At the LDA level, PbSbAsO6 (#163) (remark: doubtful: it includes the strain energy of another functional's geometry) shows a formation energy of -1.70 eV per atom.
According to SevenNet-0 (machine-learned potential), GaAlSc8N10 (#2) has a formation energy of -1.68 eV per atom.
At the LDA level, GeSc2Te3S (Imm2) shows a formation energy of -0.94 eV per atom.
At the AM05 level, Pb4InTe5 (#139) (remark: doubtful: it includes the strain energy of another functional's geometry) shows a formation energy of -0.37 eV per atom.
According to SevenNet-l3i5+D3(BJ) (machine-learned potential), MgZnSe2 (R3m) has a formation energy of -0.93 eV per atom.
At the MACE-MPA-0+D3(BJ) (machine-learned potential) level, Sc4InGaAl2O12 (R3) shows a formation energy of -3.14 eV per atom.
According to BLYP, VZrHfN3 (#156) (remark: doubtful: it includes the strain energy of another functional's geometry) has a formation energy of -1.59 eV per atom.
According to PET-OMat-S (machine-learned potential), Sb2STe2 (#12) has a formation energy of -0.13 eV per atom.
At the PET-OMAD-S (machine-learned potential) level, Si3As4 (P-43m) shows a formation energy of -0.02 eV per atom.
According to LDA, a 2D sheet of InSb3Se3Te3 (#8) (1 layer) (remark: doubtful: it includes the strain energy of another functional's geometry) has a formation energy of -0.15 eV per atom.
According to PBEsol, Al3Ga3As5N (#157) has a formation energy of -0.43 eV per atom.
According to r2SCAN, TiBr4 (#15) (remark: doubtful: it includes the strain energy of another functional's geometry) has a formation energy of -1.49 eV per atom. Experiment gives TiBr4 (Pa-3) a formation enthalpy of -616.7 kJ/mol, or -1.278 eV/atom (298 K).
According to PET-OMat-S (machine-learned potential), C49 TiSi2 has a formation energy of -0.56 eV per atom. As measured, TiSi2 (Fddd) has a formation enthalpy of -171 kJ/mol (solute-solvent drop calorimetry).
At the r2SCAN level, Ni2Co3Si10 (#12) (remark: doubtful: it includes the strain energy of another functional's geometry) shows a formation energy of -0.43 eV per atom.
According to r2SCAN, Co2Mo3Si3 (#63) has a formation energy of -0.34 eV per atom.
At the PBEsol level, TiNb2Co9 (Cmmm) (remark: doubtful: it includes the strain energy of another functional's geometry) shows a formation energy of -0.23 eV per atom.
At the PBEsol level, TaHfC2 (#123) shows a formation energy of -0.87 eV per atom.
At the PBEsol level, a 2D sheet of Ta3BrCl7 shows a formation energy of -1.25 eV per atom.
At the r2SCAN level, AlGa2In2P5 (#160) (remark: doubtful: it includes the strain energy of another functional's geometry) shows a formation energy of -0.47 eV per atom.
At the PBE level, Zn8SnMgO10 (#81) shows a formation energy of -1.44 eV per atom.
According to PET-MAD-S 1.6 (machine-learned potential), a sheet of SbP2 (P21/m) (1 layer) (remark: doubtful: it includes the strain energy of another functional's geometry) has a formation energy of 0.25 eV per atom.
According to PBEsol, AlTi2Ru3 (#164) has a formation energy of -0.77 eV per atom.
At the rev-vdW-DF2 level, a sheet of Ge2Bi3SbTe8 (Pm) (1 layer) shows a formation energy of -0.12 eV per atom.
According to MACE-MPA-0 (machine-learned potential), PtCu2 (Immm) has a formation energy of -0.13 eV per atom.